When mercuric oxide (No. 154) (ε_biaxial = -0.75%, strain plane (0001)) is calculated with HSE06@PBE, the theoretical largest energy gap near the Fermi level is 2.189 eV and the theoretical electronic gap between occupied and empty levels is 2.189 eV. In experiments on unstrained HgO (Pnma), the band gap is 2.19 eV (powder, photoconductivity).